DFT results

Crystal; Symmetry; System; Theory; Remark; Result; measured
NbV2TiSi4; Pmm2; -; PBEsol; -; atomic volume 14.1 A^3/atom; -
CaAl2Si2-type Cd2BaAs2(10-11) slab; -; 10.6 Å film; PBE; -; "average nearest-neighbor distance 2.834 Å; height difference between the highest and lowest nuclei in the film 8.002 Å; shortest interatomic contact 2.656 Å"; -
zirconium germanate (ZrGeO4); I4_1/a; (001) surface plane, 8.0 Å film; PBE; -; "average nearest-neighbor distance 1.858 Å; height difference between the highest and lowest nuclei in the film 7.143 Å; shortest interatomic contact 1.807 Å"; -
Fe2ThCSi; Cmcm; -; MACE-MPA-0 (machine-learned potential); -; min. optical phonon freq. at Γ (imag. as negative) 80.31 1/cm; -
Ga3P2As; Imm2; (010) surface, 11.8 Å film; PBE; -; ionisation energy 5.11 eV; -
Cd2SeTe; P3m1; (11-20) surface, 8.9 Å film; LAK; doubtful: it includes the strain energy of another functional's geometry; surface energy γ 0.27 J m-2; -
rhombohedral aluminum carbide; -; neutral carbon vacancy (VC) (5-fold site), 28-atom cell, C-rich; PET-OMat-S (machine-learned potential); -; formation energy E_f 2.04 eV; -
Zn2SeTe; R3m; neutral tellurium vacancy (VTe), 28-atom cell; LDA; -; "calculated widest gap in the density of states around EF 1.038 eV; calculated gap between the highest occupied and lowest unoccupied levels 1.038 eV"; undoped ZnSe0.5Te0.5 (alloy, F-43m): band gap 2.3 eV
NiCoSi2(100) slab; P2_1; 13.4 Å film; PBE; -; work function 4.93 eV; -
AlGaInAs3; P3m1; -; LDA; doubtful: the gap is so narrow that the bands may be crossed or inverted; calculated E_gap 0.02 eV; -
germanium selenide (GeSe); -; tellurium dopant on a selenium site (TeSe) in a sheet, 1 in 18; HSE06; -; ionisation energy 4.84 eV; -
SnSiO4(010) slab; Cmmm; 6.4 Å film; PBE; -; ionisation energy 7.36 eV; -
Ba2Ti2S5O; I4/mmm; -; r²SCAN; -; atomic volume 20.7 A^3/atom; -
SnGeBi4Se8; -; lead dopant on a bismuth site (PbBi) (site 3 of 4) in a sheet, 12.5% Pb; PBEsol; doubtful; work function 5.47 eV; -
NiTiSi; P4/nmm; -; PBE; -; atomic volume 13.5 A^3/atom; NiTiSi (Pnma): volume 13.19 Å³/atom (diffraction)
GeSi4C; Imm2; -; PBE; doubtful: it includes the strain energy of another functional's geometry; formation energy 0.30 eV per atom; -
PtPdSi; C2/m; (010) surface, 5.9 Å film; r²SCAN; -; density of electronic states g(E) within roughly 0.2 eV on either side of the Fermi level 0.323 states/eV per atom; -
NbTaC; P2/m; neutral niobium vacancy (VNb), 24-atom cell, from the pure elements; LDA; -; formation energy E_f 5.21 eV; -
Nb2Ca5SrO8; I4/mmm; -; PBEsol; -; "density 4.894 g/cm^3; average nearest-neighbor distance 2.313 Å; lattice constant a 6.607 Å; cell length c 9.355 Å; average distance between Ca and its 6 nearest neighbours 2.325 Å; average distance between Sr and its 6 nearest neighbours 2.400 Å"; -
B1 magnesium oxide; -; -; PBEsol; -; atomic volume 9.3 A^3/atom; volume 9.34 Å³/atom (diffraction)
B6P5N; P31m; -; r2SCAN+D4; -; electron band mass 0.32 m0; -
monoclinic gallium(III) sulfide(010) slab; Cc; 6.6 Å film; AM05; -; ionisation energy 5.83 eV; -
AlCuNi; P3m1; neutral aluminum-on-nickel antisite defect (AlNi), 27-atom cell; WC; -; density of electronic states g(E) within roughly 0.4 eV on either side of the Fermi level 0.533 states/eV per atom; -
AlInN2; R3m; (11-20) surface, 6.6 Å film; CHGNet 0.3.0 (machine-learned potential); -; surface energy γ 0.87 J m-2; -
TiZr3C4; Pm-3m; neutral carbon vacancy (VC) (next to 6 Zr), 32-atom cell, from the pure elements; SevenNet-0 (machine-learned potential); -; formation energy E_f 1.49 eV; -
VTi3ZrN5(110) slab; I4mm; 4.3 Å film; PBE; -; surface energy γ 1.18 J m-2; -
2H-SiGe(11-20) slab; -; 3.9 Å film, hydrogen-capped; PBE; -; calculated lowest direct bandgap 3.188 eV; -
w-boron nitride; -; neutral lithium in an interstitial position (Li_i), under +1.5% of biaxial strain in the (0001) plane, 48-atom cell, B-rich; PBE; -; formation energy E_f 7.15 eV; -
NiPt; -; (110) film, about 12 Å thick ({100} on the underlying cubic axes); PBEsol; -; magnetization M 0.57 μ_B/atom; -
germanium (Ge); Ia-3; (110) surface plane, 9.7 Å film, hydrogen-capped; LDA; -; "z_max − z_min of the non-H nuclei in the slab 9.327 Å; shortest distance between non-H atoms 2.394 Å"; -
Al6NbHf; C2/m; -; PET-MAD-S 1.6 (machine-learned potential); -; compression modulus 116 GPa; -
zinc silicon nitride (ZnSiN2); R3m; (11-20) surface plane, 4.6 Å film; PBEsol; -; "average nearest-neighbor distance 1.746 Å; height difference between the highest and lowest nuclei in the film 3.606 Å; shortest interatomic contact 1.645 Å"; -